aluminum gallium oxide AlGa3O6 (Cm) by r²SCAN → transverse speed of sound in a polycrystal 4.021 km/s, elastic Debye temperature 614.0 K
calcium cadmium selenide CaCdSe2 (R-3m) by MGGAC (remark: doubtful) → mean electron mass 0.39 electron masses
Au2TeS3 (Cc) by HISS → calculated band gap 1.80 eV
yttrium vanadium sulfide YVS4 (P-1) by LDA → calculated band gap 1.08 eV
potassium sodium oxide KNaO (Cmce) by PBEsol (remark: doubtful) → hole mass (harmonic mean over directions) 2.866 m_e
Al3NAs2 (I-4m2), +1.5% biaxial strain in the (001) plane by r²SCAN → calculated band gap 0.90 eV
cadmium lead arsenide CdPbAs2 (I-42d) by PET-OMat-S+D3(BJ) (machine-learned potential) → bulk modulus 47 GPa
3C-SiC (F-43m) by LDA → volume 10.1 Å³ per atom [experiment: volume = 10.35 Å³/atom (diffraction)]
WPtNi2 (I-4m2) by EAM (force field) → lowest optical phonon at the zone centre (negative if imaginary) 117.6 cm⁻¹
AlBN2 (R3m) by PET-MAD-S 1.6 (machine-learned potential) → volume 8.2 Å³ per atom
magnesium cadmium hafnium oxide Mg3Cd3HfO8 (C2/m) by AM05 → energy of formation -2.12 eV per atom
Mn2As7P (P1) by HSE06 → volume 17.3 Å³ per atom
Rh-Cu-Ni-Al compound Rh6CuNiAl4 (I4/mmm) by rev-vdW-DF2 → density of states within about 0.4 eV of the Fermi level 0.698 states/eV per atom, spin polarisation near the Fermi level -25.28 %, largest spin moment on one atom 0.875 μB
Ti3Ru4Ta (Pmmm) by PBEsol (remark: without LO-TO splitting) → top optical phonon 281 cm⁻¹
magnesium lutetium iridium oxide MgLu2IrO6 (R-3), on the lattice of MgLu2CoO6 by PBEsol+SOC → net moment 0.03 μB per atom
MgZn3Se2Te2 (P3m1), on the lattice of CdZn3Se2Te2 by PBEsol+D3 → calculated smallest direct gap 0.369 eV